At the MACE-MPA-0 (machine-learned potential) level, MgCdSn$_{2}$O$_{6}$ (space group R3, #146) shows a ΔE$_{f}$ of -1.9 eV/atom. At the MACE-MPA-0+D3(BJ) (machine-learned potential) level, CuSO3 (space group P21/m) shows a ΔE$_{f}$ of -0.7 eV/atom. According to SevenNet-l3i5 (machine-learned potential), LiCuTi4S8 (space group F-43m) has a ΔE$_{f}$ of -1.3 eV/atom. At the PBE level, MgYAuIn (space group F$\bar{4}$3m, #216) shows a ΔE$_{f}$ of -0.6 eV/atom. According to PBEsol, a sheet of Mo2TaS5Se (remark: doubtful: it includes the strain energy of another functional's geometry) has a ΔE$_{f}$ of -1.0 eV/atom. According to PBEsol, Pb$_{4}$SSe$_{2}$Te (space group Pmm2, #25) has a ΔE$_{f}$ of -0.5 eV/atom. According to rev-vdW-DF2, Mo$_{2}$STe$_{3}$ (space group P3m1, #156) has a ΔE$_{f}$ of -0.4 eV/atom. According to PBE, GaBAs$_{2}$ (space group P$\bar{6}$m2, #187) (remark: doubtful: it includes the strain energy of another functional's geometry) has a ΔE$_{f}$ of 0.7 eV/atom. Experiment gives Hf2Rh (Fd-3m) a formation enthalpy of -201 kJ/mol (give or take 0.016). According to PBEsol, Hf$_{2}$Rh (space group I4/mcm, #140) has a ΔE$_{f}$ of -0.6 eV/atom. At the PBE+U level, CsVO$_{3}$ (space group Pbcm, #57) shows a ΔE$_{f}$ of -2.4 eV/atom. According to SevenNet-l3i5 (machine-learned potential), Tl$_{3}$BiSe$_{3}$ (space group R3m, #160) has a ΔE$_{f}$ of -0.4 eV/atom. According to PBEsol, InGa4AlSb6 (space group R3) has a ΔE$_{f}$ of -0.1 eV/atom.